Calculated properties

PrGeO [R-3m], (10-14) surface; r²SCAN; E_surf 0.78 J/m^2
Pt2S3 [R-3m]; G0W0 from r2SCAN; G0W0 quasiparticle lifetime of electrons 2 eV above the Fermi level 9.3 fs; G₀W₀ IMFP for 2 eV electrons 2.2 nm; G₀W₀ IMFP for 5 eV electrons 1.0 nm; inelastic lifetime τ of 2 eV holes in the G0W0 approximation 10.5 fs; hole λ_inel (2 eV, G₀W₀) 3.4 nm
Mg4CoCu3 [Pmm2]; r²SCAN; highest magnetic moment on any atom 1.71 μ_B; volume magnetization μ_0M 0.15 T; absolute spin polarisation at the Fermi level 4 %; energy by which FM order is favored over the best competing order 5 meV per magnetic atom
tetragonal CoF2 (cobaltous fluoride) [P42/mnm]; r2SCAN+U; incompressibility 116 GPa; vs measured: bulk modulus 108.7 GPa
monoclinic BaSn3S4 [Pm]; Boltzmann equation in r2SCAN+rVV10; off-diagonal fraction κ_OD/κ_L at 300 K (BTE, r2SCAN) 13.69 %; highest-to-lowest directional ratio of lattice thermal conductivity κ_l at 300 K obtained by solving the BTE with r2SCAN force constants 1.74; κ_lat along the lowest-conductivity axis (T = 300 K, BTE, r²SCAN) 0.90 W/(m K); r2SCAN Boltzmann-equation mean phonon linewidth relative to frequency at 300 K 5.37 %; κ_l,avg (300 K, phonon BTE, r2SCAN) 1.16 W/(m K)
rhombohedral K4ZnP2 [R-3m]; HSE06+D3; V/N 32.1 Å3/atom; vs measured: volume 34.53 Å³/atom (diffraction)
TaVC [P3m1], (01-11) surface; r²SCAN; E_surf 2.58 J/m^2
Ta3GaSi [Pmc21]; r²SCAN; incompressibility 211 GPa
SrNiGe [Pnma]; r²SCAN; net magnetization 0.00 Bohr magnetons per atom
hexagonal Ca3(BO3)As [P63/mmc]; HSE06; calculated energy band gap 3.05 eV
monoclinic HgGe(PO4)2 [C2/m], (10-1) facet; r²SCAN; ionization energy 8.25 eV
tetragonal Bi2IrO6 [P42/mnm], (102) facet; r²SCAN (remark: perhaps lowered by a distortion); E_surf 0.60 J/m^2
tetragonal ordered Mg0.5Zn0.5S [P-4m2]; DD-RSH-CAM with spin-orbit coupling; calculated energy band gap 4.71 eV
Y4C7 [P21/c]; r²SCAN; calculated energy band gap 0.84 eV
tetragonal Fe5Al6 [I4/mmm]; r²SCAN; modulus of rigidity (G) 100 GPa; modulus of elasticity in tension 236 GPa
triclinic NiV2O4(SO3)2 [P-1]; r2SCAN+U; formation energy -1.72 eV per atom